DFT results

## Cd5Te4S (R3m)
QSGW results
least direct gap by QSGW: 1.70 eV

## hexagonal Al4SiC4
QSGW results
least direct gap by QSGW: 3.41 eV
experimental value: smallest direct gap = 3.2 eV (hexagonal wurtzite-type Al4SiC4, phase modulated spectroscopic ellipsometry)

## Sb4Se3S3 (Pmc21)
QSGW results
least direct gap by QSGW: 1.82 eV
experimental value: Sb4Se3S3 (alloy, Pnma): band gap = 1.33 eV (nanostructure, optical absorption)

## Ag2CdSnTe4 (I-42m)
QSGW results
least direct gap by QSGW: 0.89 eV

## MgBe2As2 (P-3m1)
QSGW results
least direct gap by QSGW: 3.65 eV

## MgGa2GeN4 (I-42m)
QSGW results
least direct gap by QSGW: 4.57 eV

## wolframite-type ScNbO4 (P2/c)
QSGW results
least direct gap by QSGW: 6.68 eV
experimental value: band gap = 4.8 eV (monoclinic wolframite-type, powder, UV-vis diffuse reflectance)

## sulvanite Cu3NbTe4
QSGW results
least direct gap by QSGW: 2.24 eV

## Ca2MgO3 (P-3m1)
QSGW results
least direct gap by QSGW: 8.29 eV

## Cd3SiO5 (tricadmium silicate) (P4/nmm)
QSGW results
least direct gap by QSGW: 4.22 eV

## Mg4Se3S (R3m)
QSGW results
least direct gap by QSGW: 5.39 eV

## ZnBeGe2N4 (Pc)
QSGW results
least direct gap by QSGW: 5.02 eV

## TaNbO4 (C2/m)
QSGW results
least direct gap by QSGW: 1.77 eV

## PbTa2O6 (lead metatantalate) (Pnma)
QSGW results
least direct gap by QSGW: 5.16 eV

## CdIn2GeN4 (I-42m)
QSGW results
least direct gap by QSGW: 1.79 eV

## FeSi-type osmium monosilicide
QSGW results
least direct gap by QSGW: 0.83 eV
experimental value: band gap = 0.34 eV (cubic FeSi type, 300 K)

## Sr3BiN (Pm-3m)
QSGW results
least direct gap by QSGW: 1.60 eV
experimental value: optical gap = 0.89 eV (at an unstated temperature, by diffuse reflectance, on a powder)

## PF5 (phosphorus pentafluoride) (P63/mmc)
QSGW results
least direct gap by QSGW: 15.65 eV

## Zn2TeO5 (C2/c)
QSGW results
least direct gap by QSGW: 5.37 eV

## Ba2ZnN2 (I4/mmm)
QSGW results
least direct gap by QSGW: 2.29 eV

## Sn2O3 (tin sesquioxide) (R-3)
QSGW results
least direct gap by QSGW: 4.84 eV

## K2ZnGeTe4 (I-42m)
QSGW results
least direct gap by QSGW: 2.12 eV

## chalcopyrite Ga2SbAs
QSGW results
least direct gap by QSGW: 1.30 eV
experimental value: GaAs0.5Sb0.5 (alloy, F-43m): band gap = 0.81 eV

## K2Pt3SnSe6 (P-3m1)
QSGW results
least direct gap by QSGW: 2.69 eV

## chalcopyrite copper indium sulfide
QSGW results
least direct gap by QSGW: 1.43 eV
experimental value: band gap = 1.53 eV (chalcopyrite)

## Zn2SnGeP4 (I-4)
QSGW results
least direct gap by QSGW: 2.29 eV

## HfSe2S (P21/m)
QSGW results
least direct gap by QSGW: 1.46 eV

## Ge2TeSe (R-3m)
QSGW results
least direct gap by QSGW: 0.52 eV

## Hg2CdTeSe2 (Cmc21)
QSGW results
least direct gap by QSGW: 0.65 eV

## MgS (magnesium sulfide) (F-43m)
QSGW results
least direct gap by QSGW: 6.33 eV

## BiGeTe3 (R-3)
QSGW results
least direct gap by QSGW: 0.74 eV

## cotunnite hafnium oxide (Pnma)
QSGW results
least direct gap by QSGW: 6.44 eV
experimental value: HfO2 (phase not stated): smallest direct gap = 5.9 eV